Calculated properties

GLLB-SC run on CdCl2, sheet (remark: doubtful) finished: directionally averaged hole effective mass (harmonic mean) = 1.336 m_0
r²SCAN+SOC run on HfZrN (Cmmm, no. 65), +2% uniaxial strain along [010] finished: theoretical energy band gap = 0.00 eV
MACE-MPA-0 (machine-learned potential) run on NaSn3 (Pm-3m, no. 221), +2.4% uniaxial strain along [001] (remark: without LO-TO splitting) finished: top zone-centre optical mode = 152 cm-1
DFT (LDA) run on Mg2TiGeO6 (R3, no. 146), +0.8% uniaxial strain along [0001] finished: theoretical energy band gap = 3.17 eV
SCAN run on ordered InTe0.5S0.5 (R-3m, no. 166) finished: theoretical energy band gap = 0.00 eV
MACE-MPA-0 (machine-learned potential) run on Nb2MoSi6 (C222, no. 21), -2.25% biaxial strain in the (001) plane finished: strain energy = 18.53 meV per atom, ⟨σ_∥⟩ (tension positive) = -9.851 GPa
PET-MAD-S 1.6 (machine-learned potential) run on PbCdSeTe (R3m, no. 160) finished: frequency of the lowest Γ-point optical mode (negative values denote imaginary frequencies) = 52.40 cm-1
PET-MAD-S 1.6 (machine-learned potential) run on BaGe (Cmcm) finished: atomic volume = 33.1 Å³ per atom [experimental value: volume 32.45 Å³/atom (diffraction)]
DFT-PBE run on ZrPtS2Se2, 2D form, +3% uniaxial strain in its plane, at right angles to a shortest lattice vector finished: strain energy = 5.343 meV per atom, uniaxial membrane stress (negative in compression) = 1.532 N/m
DFT (LDA) run on MoTe2, 2D form finished: conduction band minimum below the vacuum level = 3.88 eV
DFT-PBE run on CSi2 (C2/m, no. 12) finished: atomic volume = 13.5 Å³ per atom
PBEsol+U run on ThLa (Pm-3m, no. 221), on the lattice of ThDy finished: N(E) within ~0.2 eV of E_F = 2.012 states/eV per atom, Fermi-surface average of v_F = 3.666 10⁵ m/s
DFT-r2SCAN run on ordered Zn0.25Cd0.75O (P-43m, no. 215), +2.25% uniaxial strain along [001] finished: strain energy = 0.624 meV per atom, σ (uniaxial, tension positive) = 0.652 GPa
DFT-PBEsol run on 2H-GaP finished: atomic volume = 20.1 Å³ per atom [experimental value: GaP (F-43m): volume 20.24 Å³/atom (diffraction)]
DFT-PBE run on MnBiInTe4, 2D form finished: theoretical energy band gap = 0.00 eV
SevenNet-l3i5 (machine-learned potential) run on MnCoTe2 (Pmma, no. 51) finished: incompressibility = 130 GPa
DFT-PBE run on Ag3CuNi2Sn2 (P-4m2), -0.8% uniaxial strain along [100] finished: unit-cell edge length c = 6.996 Å, mass density = 9.469 g/cm³, mean nearest-neighbour distance = 2.745 Å, minimum first-shell coordination distance d_min of Sn = 2.714 Å, d_max from Sn to its first coordination shell = 3.324 Å, average strain perpendicular to the loading direction = 0.360 %
LAK run on Nb3VO8 (Cmmm, no. 65), +2.4% uniaxial strain along [001] finished: net magnetization = 0.23 μB/atom
DFT-PBE run on TiWO5 (I4mm) finished: atomic volume = 17.6 Å³ per atom
PBE+D3(BJ) run on portlandite (CaH2O2), +1.5% biaxial strain in the (0001) plane, other dimensions held finished: average electron effective mass = 0.49 m_0
SevenNet-l3i5 (machine-learned potential) run on ordered GaP0.5As0.25Sb0.25 (Pmm2, no. 25) finished: incompressibility = 61 GPa
PBE+U run on CaMg4Sc (F-43m, no. 216), on the lattice of CaMg4Y finished: N(E) within ~0.2 eV of E_F = 0.881 states/eV per atom
HSE06@PBE run on AlTaO4 (C2/m), -1.5% uniaxial strain along [010] finished: theoretical minimum direct band gap = 6.293 eV
PET-OMat-S (machine-learned potential) run on VWN2 (P63/mmc, no. 194) finished: atomic volume = 9.4 Å³ per atom